ZnCN2 [I-42d] was studied in DD-RSH-CAM with spin-orbit coupling, where its theoretical band gap equals 6.3 eV. As measured, ZnCN2 (I-42d) has a band gap of 4.32 eV (indirect gap).

Within r2SCAN+rVV10, Sb3AsS6 [Pmc21] is found to have a theoretical band gap of 1.0 eV.

ScAlCO [R-3m] was studied in HSE06, where its theoretical band gap equals 1.2 eV.

Sr5Sn2P6 [Pbam] was studied in evGW0, where its theoretical band gap equals 1.4 eV.

K3NaSn3Se8 [P4/nbm] was studied in HSE06, where its theoretical band gap equals 2.4 eV. Experiment gives K3NaSn3Se8 (tetragonal) a band gap of 2.2 eV.

anti-Ruddlesden-Popper Sr4Sb2O [I4/mmm] was studied in HSE06, where its theoretical band gap equals 1.5 eV.

Within G0W0 with spin-orbit coupling, LaGaO3 [Pm-3m] is found to have a theoretical band gap of 5.0 eV. Experimentally, LaGaO3 (Pnma) has a band gap of 4.4 eV.

MnIn2F6 [P-1] was studied in r2SCANh, where its theoretical band gap equals 3.3 eV.

PbCrO4 [Pnma] was studied in HSE06, where its theoretical band gap equals 3.0 eV. Experimentally, PbCrO4 (monazite, monoclinic P21/n, P21/c) has a band gap of 2.3 eV (optical absorption).

C5N4 [R3c] was studied in HSE06, where its theoretical band gap equals 7.7 eV.

rock-salt ZnO [Fm-3m] was studied in B3LYP, where its theoretical band gap equals 2.9 eV. Measurements on ZnO (phase not stated) find a band gap of 3.2 eV (near room temperature).

SrZnMoF7 [P21/c] was studied in HSE06, where its theoretical band gap equals 4.3 eV.

Within HSE06, LiSbO3 [R3c] is found to have a theoretical band gap of 3.8 eV.

cinnabar-type HgSe [P3221] was studied in HSE06, where its theoretical band gap equals 1.4 eV. In experiments on HgSe (F-43m), the band gap is 0.0 eV (zero-gap material).

Within an optimally tuned hybrid with spin-orbit coupling, K3Cd2SbO6 [C2/m] is found to have a theoretical band gap of 4.1 eV.

Within GW (G₀W₀@r2SCAN), rock-salt BaO [Fm-3m] (start: r²SCAN) is found to have a theoretical band gap of 3.9 eV. Experiment gives it a band gap of 4.2 eV (single crystal).